1. nickel arsenide Ni2As in Fm-3m: LDA electronic DOS in a window of about ±0.4 eV centered on the Fermi energy 0.775 states/eV per atom
2. Zr-V-Mn compound Zr2V3Mn in R-3m: rev-vdW-DF2 electronic DOS in a window of about ±0.4 eV centered on the Fermi energy 1.136 states/eV per atom
3. Te2As2S in P-1, 2D sheet, 2 layers thick: rVV10 electron affinity χ 5.14 eV
4. Ni-Cu-Al compound Ni2Cu3Al3 in P-62m: PBEsol C44 81.46 GPa, νH 0.295, longitudinal sound velocity vl (polycrystalline) 6.147 km s⁻¹, S-wave velocity of the polycrystalline material 3.317 km s⁻¹, Debye temperature from elastic wave velocities 478.1 K
5. Ti2NbCo3 in C2/c, V substituting for Nb, 1 in 4: PBEsol electronic DOS in a window of about ±0.4 eV centered on the Fermi energy 0.830 states/eV per atom
6. half-Heusler IrTaGe, (110) surface plane, t_film = 12.6 Å: LDA theoretical band gap 0.00 eV; vs experiment: bulk IrTaGe (cubic half-Heusler (LiAlSi-type), F-43m): band gap 1.64 eV (ceramic, 300 K, UV-vis diffuse reflectance)
7. Pt-Cu compound Pt7Cu2 in P-31m: r2SCAN+rVV10 electronic DOS in a window of about ±0.4 eV centered on the Fermi energy 1.020 states/eV per atom
8. CuGaSn3O8 in Cm, neutral O vacancy (site 4 of 6), 26-atom cell: HSE06 electronic DOS in a window of about ±0.4 eV centered on the Fermi energy 0.002 states/eV per atom
9. V-Mo compound VMo3 in Immm: HSE06 (remark: doubtful: it includes the strain energy of another functional's geometry) ΔEf -0.11 eV per atom
10. palmierite-type V2Sr3O8, Na on the vanadium site, on 1 of 4 sublattice sites: LDA total spin magnetic moment of the cell 4 μB, largest local spin magnetic moment μ_spin 0.981 μB
11. calcium lead tin oxide Ca2PbSnO6 in P2_1/c, (010) surface plane, t_film = 11.6 Å: r2SCAN+rVV10 E_vac − E_VBM 6.48 eV
12. β-CdUO4, neutral antisite U on the Cd sublattice, 24-atom supercell: mBEEF total spin magnetic moment of the cell 4.002 μB, largest local spin magnetic moment μ_spin 1.096 μB